First-principles data

Within r2SCAN meta-GGA, Y2Pt4Ge3Si [P-4m2] is found to have a calculated band gap of 0.00 eV.
Within HSE06 hybrid DFT, Sn$_{2}$Mn$_{3}$AgS$_{8}$ [#160] is found to have a calculated band gap of 0.00 eV.
Rh$_{2}$Co [#129] was studied in r2SCAN meta-GGA, where its calculated band gap equals 0.00 eV.
CdAg$_{2}$K$_{3}$Br$_{9}$ [#164] was studied in HSE06 hybrid DFT, where its calculated band gap equals 0.00 eV.
Within HSE06 hybrid DFT, USrCs$_{2}$Se$_{4}$ [#10] is found to have a calculated band gap of 2.38 eV.
Within HSE06 hybrid DFT, PdTiSi [#11] is found to have a calculated band gap of 0.00 eV.
Within HSE06 hybrid DFT, CdBaPF [#129] is found to have a calculated band gap of 1.87 eV.
Within GW (G0W0@r²SCAN), BeGeN2 [I-42d] is found to have a calculated band gap of 5.00 eV. In the lab, BeGeN2 (Pmc21) shows a band gap of 4.9 eV (powder, diffuse reflectance).